trigonal GeN2Zn (P3m1) was studied in PET-MAD-S 1.6+D3(BJ) (machine-learned potential), where its ΔE relative to R3m equals 8.68 meV per atom.
Within DFT-PBE, orthorhombic CsGaOS (Pmm2) is found to have an enthalpy of formation of -1.1 eV/atom.
rhombohedral BaCaF2I2 (R3m) was studied in PBEsol0, where its calculated minimum vertical band gap equals 5.184 eV.
hexagonal As2Cl2TaW (P-6m2) was studied in PBE+D3(BJ), where its unit-cell parameter a equals 3.020 Å, its lattice parameter c equals 13.96 Å, its density equals 8.821 g/cm^3, its avg. NN distance rNN equals 2.624 Å, its shortest W–neighbor distance in the first coordination shell equals 2.534 Å and its maximum distance from W to its first-shell neighbors equals 2.534 Å.
tetragonal indium aluminum phosphide In3Al2P5 (I-4m2) was studied in GFN1-xTB (tight binding), where its mean atomic volume equals 24 Å3/atom.
trigonal Ge7Si5 (P3m1) was studied in DFT-r2SCAN (remark: doubtful: it includes the strain energy of another functional's geometry), where its enthalpy of formation equals 0.0 eV/atom.
When O2Si (amorphous) is measured, the bulk modulus is 38 GPa (293 K). Within DFT-PBE, tetragonal O2Si (I41/amd) is found to have a compression modulus of 222 GPa.
Within DFT-PBE, rhombohedral Cd2SSe (R-3m) (biaxially strained by -0.8% in the (0001) plane) is found to have a unit-cell parameter a of 3.943 Å, a lattice parameter c of 19.65 Å, a density of 6.325 g/cm^3, an avg. NN distance rNN of 2.786 Å, a shortest Se–neighbor distance in the first coordination shell of 2.841 Å and a maximum distance from Se to its first-shell neighbors of 2.841 Å.
rhombohedral Ta-Nb-Mo-Mn compound TaNbMo3Mn (R3m) (fixed TaNbV3Mn cell) was studied in DFT (LDA), where its calculated VBM–CBM gap equals 0.0 eV.
Within DFT-PBEsol, B2 CoSi (1.5 GPa) is found to have a mean density of states in a window of roughly ±0.2 eV centred on EF of 0.905 states/eV per atom, a Fermi velocity averaged over the Fermi surface of 2.594 10⁵ m/s, a spin polarisation in the vicinity of the Fermi level of -51.01 % and a largest local spin magnetic moment μ_spin of 0.424 μB.
In experiments on AlHO2 (Pmn21) at ambient pressure, the volume is 7.05 Å³/atom (diffraction). Within SCAN, delta-AlHO2 (Pmn21) (2.5 GPa) is found to have a mean atomic volume of 7 Å3/atom.
ThPdSn (F-43m) was studied in DFT-r2SCAN, where its mean atomic volume equals 26 Å3/atom.
SnSi3 (Fmm2) (+5.4% shear strain between [100] and [001]) was studied in DFT-PBEsol, where its avg. NN distance rNN equals 2.410 Å, its shortest Sn–neighbor distance in the first coordination shell equals 2.531 Å and its maximum distance from Sn to its first-shell neighbors equals 2.620 Å.
Within PW91, Pb2ZrTiO6 (Amm2) is found to have a harmonic average of the effective mass of holes over crystal directions of 0.598 m_0.
Within PET-OMat-S (machine-learned potential), monoclinic hafnium titanium nickel silicide HfTi2NiSi4 (Pm) (biaxially strained by +0.75% in the (100) plane) is found to have a mean atomic volume of 16 Å3/atom.
Al2PAs (R3m) (-1.2% biaxial strain in the (0001) plane) was studied in DFT-PBE, where its mean atomic volume equals 22 Å3/atom.
orthorhombic hafnium tantalum niobium nitride Hf2TaNbN4 (Pmm2) was studied in optB88-vdW, where its enthalpy of formation equals -1.7 eV/atom.
Within DFT-PBE, MgO (F-43m) is found to have a relative energy vs. the wurtzite polymorph of 33.22 meV per atom.
tetragonal AsIn2P (I-42d) was studied in DFT-PBEsol, where its enthalpy of formation equals -0.2 eV/atom.
Within PBE0, tetragonal AlGaPSb (I-4m2) is found to have a calculated VBM–CBM gap of 1.7 eV.
Within DFT-PBEsol, ZrTaTi2Si4 (Cmmm) (-2.25% biaxial strain in the (001) plane) is found to have a unit-cell parameter a of 7.181 Å, a b of 8.730 Å, a lattice parameter c of 3.851 Å, a density of 6.607 g/cm^3, an avg. NN distance rNN of 2.624 Å and a shortest Ta–neighbor distance in the first coordination shell of 2.596 Å.
Within DFT-PBEsol, monoclinic aluminum tantalum oxide AlTaO4 (C2/m) is found to have a minimum optical phonon frequency ω_min at the Γ point (imaginary modes negative) of 93.72 1/cm, a mean high-frequency relative permittivity of 3.931 and a long-wavelength index of refraction (isotropic average) of 1.983.
Within Vashishta (force field), 3C-SiC (F-43m) (-1.5% uniaxial strain along [110]) is found to have a minimum optical phonon frequency ω_min at the Γ point (imaginary modes negative) of 896.3 1/cm.
Within DFT-PBE, PbCd2SSe2 (P-3m1) (+2.4% biaxial strain in the (0001) plane) is found to have a unit-cell parameter a of 4.204 Å, a lattice parameter c of 9.873 Å, a density of 6.836 g/cm^3, an avg. NN distance rNN of 2.897 Å, a shortest S–neighbor distance in the first coordination shell of 2.846 Å and a maximum distance from S to its first-shell neighbors of 2.846 Å.
Experimentally, NiSi (Pnma) has a formation enthalpy of -20.5 kcal/mol (298 K, listed as formation energy). Within DFT (LDA), hexagonal nickel silicide NiSi (P63/mmc) is found to have an enthalpy of formation of 0.0 eV/atom.
monoclinic GeMgO4Zn2 (Cm) was studied in DFT-PBEsol, where its average electron effective mass equals 0.81 m_0.
tetragonal lead tin titanium oxide Pb3SnTi2O9 (P4/mmm) was studied in MACE-MPA-0+D3(BJ) (machine-learned potential) (remark: without LO-TO splitting), where its maximum zone-center phonon frequency (no LO-TO splitting) equals 765 1/cm.
monoclinic Ge3Ni2Pt2Si (Pm) (biaxially strained by +3% in the (001) plane) was studied in DFT-PBE, where its mean density of states in a window of roughly ±0.2 eV centred on EF equals 0.332 states/eV per atom, its ΔE vs. the undeformed cell equals 15.99 meV per atom and its average of the two in-plane principal stresses (tension taken as positive) equals 5.496 GPa.
Experimentally, unstrained Cd (P63/mmc) has a volume of 21.59 Å³/atom (diffraction). Within MACE-MPA-0 (machine-learned potential), hcp Cd (P63/mmc) (biaxially strained by -2% in the (0001) plane) is found to have a mean atomic volume of 23 Å3/atom.
Experiment gives unstrained FePt (P4/mmm) a net moment of 1.7 μB/atom. Within DFT-PBE, L10 FePt (P4/mmm) (biaxially strained by -0.5% in the (001) plane) is found to have a net magnetization of 1.6 μ_B/atom.
Within DFT-r2SCAN, cubic Y-Hg compound YHg (Pm-3m) (biaxially strained by +2% in the (001) plane) is found to have a mean density of states in a window of roughly ±0.2 eV centred on EF of 0.759 states/eV per atom, a Fermi velocity averaged over the Fermi surface of 4.794 10⁵ m/s, a ΔE vs. the undeformed cell of 6.110 meV per atom and an average of the two in-plane principal stresses (tension taken as positive) of 1.827 GPa.
rhombohedral magnesium copper oxide MgCu2O4 (R3m) was studied in DFT-PBE, where its enthalpy of formation equals -1.0 eV/atom.